Calculated properties

formula  symmetry  system  expt.  theory  remark  top zone-centre optical mode [cm^-1]
vanadium diantimonide (VSb2)  I4/mcm, No. 140  on the lattice of FeSb2  -  r2SCAN  without LO-TO splitting  222
Zr3C2S  P63/mmc  -  -  PBEsol  without LO-TO splitting  585
CoAl2Si  P63/mmc, No. 194  -  -  PBEsol  without LO-TO splitting  416
MgTiCu4  Cmmm, No. 65  on the lattice of MgTiAu4  -  PBEsol  without LO-TO splitting  218
SrAg5  P6/mmm  -  -  PET-OMat-S (machine-learned potential)  without LO-TO splitting  172
1T-germanium diiodide  -  -0.75% biaxial strain in the (0001) plane  -  LDA  without LO-TO splitting  184
LiScRhSb  F-43m, No. 216  -  -  PET-OMAD-S (machine-learned potential)  without LO-TO splitting  366
Mo2AlC  R-3m, No. 166  -  -  SOGGA11  without LO-TO splitting  604
In6Al2O  Fm-3m, No. 225  -  -  SevenNet-0 (machine-learned potential)  without LO-TO splitting  200
Li3LaSb2  P-3m1  -  -  optB88-vdW  without LO-TO splitting  391
Ti2CuGe  P4/mmm, No. 123  +1% biaxial strain in the (001) plane  -  HSE06  without LO-TO splitting  328
Ca2InIO6  R3  -  -  SevenNet-0 (machine-learned potential)  without LO-TO splitting  562
La3AuGa2  P4/mmm, No. 123  -2.25% biaxial strain in the (001) plane  -  r2SCAN  without LO-TO splitting  140
MgRh2NiC  P4/mmm  -1.6% biaxial strain in the (110) plane  -  HSE06  without LO-TO splitting  553
HfTiVN3  P3m1  -0.8% biaxial strain in the (0001) plane  -  PBEsol  without LO-TO splitting  598
K2Ag2ThS4  C2/m, No. 12  -  -  r2SCAN  without LO-TO splitting  284
NaLiCdO2  C2/m, No. 12  +1.5% biaxial strain in the (001) plane  -  PBEsol  without LO-TO splitting  538
HRhS2  Pmn21, No. 31  -  -  HSE06+D3  without LO-TO splitting  2674
Mg2LuNbO6  R3, No. 146  -  -  r2SCAN  without LO-TO splitting  751
Pt6InGe  I-42m, No. 121  -  -  MACE-MPA-0 (machine-learned potential)  without LO-TO splitting  196
RbKS  F-43m  -  -  PET-OMat-S (machine-learned potential)  without LO-TO splitting  143
niobium phosphide (NbP)  Pnma, No. 62  on the lattice of WP  unstrained NbP (I41md): highest zone-centre phonon = 391 cm⁻¹ (single crystal, Raman at room temperature)  PBEsol  without LO-TO splitting  452
NaAgGa2S4  I-4, No. 82  -  -  PBEsol  without LO-TO splitting  359
ScInN2  R3m, No. 160  -0.5% biaxial strain in the (0001) plane  -  PET-MAD-S 1.6+D3(BJ) (machine-learned potential)  without LO-TO splitting  589
AuSn2In  I-4m2  on the lattice of AuAg2In  -  r2SCAN  without LO-TO splitting  211
2H-tantalum diselenide  P63/mmc, No. 194  +2.25% shear strain between [1-100] and [0001]  -  rVV10  without LO-TO splitting  250
MnGaSi  I4/mmm, No. 139  -2% biaxial strain in the (001) plane  -  r2SCAN  without LO-TO splitting  489
Cr2Ir  Cmcm  -  -  HSE06  without LO-TO splitting  307
MgAgBr3  R-3, No. 148  on the lattice of MgAgCl3  -  PBEsol  without LO-TO splitting  330
CdHg4SeTe4  R3m, No. 160  +1.5% biaxial strain in the (11-20) plane  -  Stillinger-Weber (force field)  without LO-TO splitting  215
Rb2GeF4Br2  I4/mmm  +0.75% biaxial strain in the (100) plane  -  PBEsol  without LO-TO splitting  552
CaMgPb  P4/nmm, No. 129  at 2 GPa  -  PBEsol  without LO-TO splitting  258